TaNb3Ni8 (P3m1) by r2SCAN → lattice constant a 4.760 Å, lattice constant c 7.743 Å, density 10.16 g/cm³, mean distance to the nearest neighbour 2.484 Å, shortest distance from Ta to its first shell of neighbours 2.740 Å, longest distance from Ta to its first shell of neighbours 3.006 Å
Zr6ZnSb2 (P-62m), at 2 GPa by r2SCAN → lattice constant a 7.664 Å, lattice constant c 3.822 Å, density 7.313 g/cm³, mean distance to the nearest neighbour 2.850 Å, shortest distance from Zr to its first shell of neighbours 2.674 Å, longest distance from Zr to its first shell of neighbours 3.309 Å
LaAuGa6 (P4/mmm) by r2SCAN → lattice constant a 4.516 Å, lattice constant c 7.713 Å, density 7.962 g/cm³, mean distance to the nearest neighbour 2.654 Å, shortest distance from La to its first shell of neighbours 3.363 Å, longest distance from La to its first shell of neighbours 3.416 Å
FeCoPdNi (P2/m), +1% biaxial strain in the (001) plane by PBEsol → lattice constant a 4.389 Å, lattice constant b 2.637 Å, lattice constant c 4.387 Å, density 9.630 g/cm³, mean distance to the nearest neighbour 2.559 Å, shortest distance from Ni to its first shell of neighbours 2.559 Å
monoclinic W3Zr3C5 (Cm, #8) by r2SCAN → lattice constant a 5.525 Å, lattice constant b 9.554 Å, lattice constant c 5.552 Å, density 10.65 g/cm³, mean distance to the nearest neighbour 2.123 Å, β of the conventional cell 109.6 °
monoclinic RuTiZrHfN4 (P2/m, #10), +3% (001) biaxial strain by r2SCAN → lattice constant a 5.359 Å, lattice constant b 3.306 Å, lattice constant c 5.376 Å, density 8.887 g/cm³, mean distance to the nearest neighbour 2.209 Å, shortest distance from Ru to its first shell of neighbours 2.226 Å
monoclinic In5Ir2 (C2/c, #15) by r2SCAN → lattice constant a 14.28 Å, lattice constant b 5.271 Å, lattice constant c 7.883 Å, density 11.01 g/cm³, mean distance to the nearest neighbour 2.724 Å, β of the conventional cell 102.9 °
TaNbFe4Pt2 (P4/mmm), no spin by r2SCAN → lattice constant a 3.801 Å, lattice constant c 14.53 Å, density 14.04 g/cm³, mean distance to the nearest neighbour 2.627 Å
rhombohedral Al4B3P3As4 (R3m, #160), +1.5% uniaxial deformation along [0001] by r2SCAN → lattice constant a 3.662 Å, lattice constant c 65.59 Å, density 3.485 g/cm³, mean distance to the nearest neighbour 2.205 Å, shortest distance from P to its first shell of neighbours 2.202 Å, longest distance from P to its first shell of neighbours 2.395 Å
monoclinic WSrF6 (C2/m, #12) by PBEsol (remark: doubtful) → lattice constant a 6.830 Å
rhombohedral ReCaF6 (R-3, #148) by PBEsol (remark: doubtful) → lattice constant a 5.720 Å
orthorhombic Mg2SbAs3 (Cmc2_1, #36), at 2 GPa by HSE06 → lattice constant a 12.73 Å, lattice constant b 7.280 Å, lattice constant c 6.866 Å, density 4.125 g/cm³, mean distance to the nearest neighbour 2.550 Å, shortest distance from Sb to its first shell of neighbours 2.520 Å
cubic perovskite TiLaO3, at 8 GPa by r2SCAN → lattice constant a 3.887 Å, density 6.637 g/cm³, mean distance to the nearest neighbour 2.105 Å, shortest distance from O to its first shell of neighbours 1.944 Å, longest distance from O to its first shell of neighbours 1.944 Å, change in volume -3.661 %; vs experiment: TiLaO3 (Pm-3m) at ambient pressure: a = 3.92 Å (diffraction)
monoclinic TiZrO4 (P2_1, #4) by r2SCAN → lattice constant a 4.876 Å, lattice constant b 4.977 Å, lattice constant c 5.130 Å, density 5.418 g/cm³, mean distance to the nearest neighbour 1.968 Å, β of the conventional cell 90.07 °; vs experiment: TiZrO4 (orthorhombic, Pbcn): density = 5.15 g/cm³ (theoretical density from unit cell)
tetragonal Pt3Ge (I4/mcm, #140) by r2SCAN → lattice constant a 5.536 Å, lattice constant c 7.990 Å, density 17.85 g/cm³, mean distance to the nearest neighbour 2.565 Å, shortest distance from Ge to its first shell of neighbours 2.498 Å, longest distance from Ge to its first shell of neighbours 3.134 Å
tetragonal In3NiMn2 (P4/mmm, #123), +1% (110) biaxial strain by PBEsol → lattice constant a 3.003 Å, lattice constant c 10.78 Å, density 8.763 g/cm³, mean distance to the nearest neighbour 2.741 Å, shortest distance from Ni to its first shell of neighbours 2.670 Å, longest distance from Ni to its first shell of neighbours 3.003 Å
orthorhombic PbNb5 (Cmmm, #65), -1% (010) biaxial strain by r2SCAN → lattice constant a 4.631 Å, lattice constant b 13.97 Å, lattice constant c 3.463 Å, density 9.955 g/cm³, mean distance to the nearest neighbour 2.848 Å, shortest distance from Pb to its first shell of neighbours 2.891 Å
Ba2ZnF6 (I4/mmm) by HSE06 → lattice constant a 4.137 Å, lattice constant c 16.21 Å, density 5.435 g/cm³, mean distance to the nearest neighbour 2.270 Å
monoclinic Bi4CsTe6 (C2/m, #12) by HSE06 → lattice constant a 52.28 Å, lattice constant b 4.409 Å, lattice constant c 14.69 Å, density 6.926 g/cm³, mean distance to the nearest neighbour 3.107 Å, β of the conventional cell 100.7 °; vs experiment: a = 51.92, b = 4.402, c = 14.512 Å (single crystal, 293 K, single-crystal X-ray diffraction, on the paper's own axes), density = 7.088 g/cm³ (single crystal, 293 K, X-ray density, single-crystal X-ray diffraction)
BaSrZr2O6 (Amm2) by PBEsol → lattice constant a 8.309 Å, lattice constant b 5.877 Å, lattice constant c 5.894 Å, density 5.808 g/cm³, mean distance to the nearest neighbour 2.208 Å, shortest distance from Ba to its first shell of neighbours 2.882 Å
tetragonal Rb2SBr4 (I4/mmm, #139) by HSE06 → lattice constant a 7.680 Å, lattice constant c 9.284 Å, density 3.170 g/cm³, mean distance to the nearest neighbour 2.807 Å, shortest distance from Rb to its first shell of neighbours 3.579 Å, longest distance from Rb to its first shell of neighbours 3.579 Å
tetragonal YNbO4 (I41/a), -2% biaxial strain in the (001) plane by r2SCAN → lattice constant a 5.095 Å, lattice constant c 11.13 Å, density 5.650 g/cm³, mean distance to the nearest neighbour 1.937 Å, shortest distance from O to its first shell of neighbours 1.866 Å, longest distance from O to its first shell of neighbours 1.866 Å; vs experiment: unstrained YNbO4 (fergusonite, tetragonal, I41/a): density = 5.7 g/cm³ (natural mineral); unstrained YNbO4 (scheelite type, I41/a): a = 5.186, c = 11.075 Å
tetragonal PtRu2Ti (P4/mmm, #123) by PBEsol → lattice constant a 3.813 Å, lattice constant c 3.861 Å, density 13.17 g/cm³, mean distance to the nearest neighbour 2.696 Å
monoclinic RuO4 (C2/c, #15), +1% (001) biaxial strain by r²SCAN+D3(BJ) → lattice constant a 9.235 Å, lattice constant b 4.350 Å, lattice constant c 8.245 Å, density 3.711 g/cm³, mean distance to the nearest neighbour 1.689 Å, shortest distance from O to its first shell of neighbours 1.688 Å; vs experiment: unstrained RuO4 (monoclinic, C2/c): density = 3.29 g/cm³ (relative density)
monoclinic VTiHfSe6 (Cm, #8) by r²SCAN+D3(BJ) → lattice constant a 13.66 Å, lattice constant b 3.572 Å, lattice constant c 8.691 Å, density 6.176 g/cm³, mean distance to the nearest neighbour 2.550 Å, β of the conventional cell 107.7 °
tetragonal SnIn4Au2 (I4mm, #107) by r2SCAN → lattice constant a 3.301 Å, lattice constant c 29.96 Å, density 9.886 g/cm³, mean distance to the nearest neighbour 3.028 Å, shortest distance from In to its first shell of neighbours 2.973 Å, longest distance from In to its first shell of neighbours 3.750 Å
monoclinic ZnAg2Hf2F14 (C2/m, #12), at 2.5 GPa by r2SCAN → lattice constant a 8.607 Å, lattice constant b 6.575 Å, lattice constant c 9.004 Å, density 5.899 g/cm³, mean distance to the nearest neighbour 2.013 Å, shortest distance from F to its first shell of neighbours 1.986 Å
tetragonal CoVGe2 (P4/nmm, #129) by r2SCAN → lattice constant a 3.630 Å, lattice constant c 8.161 Å, density 7.879 g/cm³, mean distance to the nearest neighbour 2.466 Å, shortest distance from Co to its first shell of neighbours 2.320 Å, longest distance from Co to its first shell of neighbours 2.792 Å
rhombohedral Al5Ga3PAs7 (R3m, #160) by HSE06 → lattice constant a 3.995 Å, lattice constant c 78.27 Å, density 4.142 g/cm³, mean distance to the nearest neighbour 2.439 Å, shortest distance from Ga to its first shell of neighbours 2.375 Å, longest distance from Ga to its first shell of neighbours 2.460 Å
monoclinic C5H5NO3S (P2_1/c, #14), at 6 GPa by HSE06+D3 → lattice constant a 4.856 Å, lattice constant b 14.25 Å, lattice constant c 7.531 Å, density 2.173 g/cm³, mean distance to the nearest neighbour 1.187 Å, shortest distance from O to its first shell of neighbours 1.434 Å; vs experiment: C5H5NO3S (P21/c): a = 5.428 Å (single crystal, 298 K, single-crystal X-ray diffraction, on the paper's own axes)
cubic WSi (P2_13, #198) by r2SCAN → lattice constant a 4.863 Å, density 12.24 g/cm³, mean distance to the nearest neighbour 2.433 Å, shortest distance from Si to its first shell of neighbours 2.433 Å, longest distance from Si to its first shell of neighbours 3.001 Å
tetragonal WMoNb2O10 (P-4m2, #115) by r2SCAN → lattice constant a 7.016 Å, lattice constant c 4.007 Å, density 5.266 g/cm³, mean distance to the nearest neighbour 1.805 Å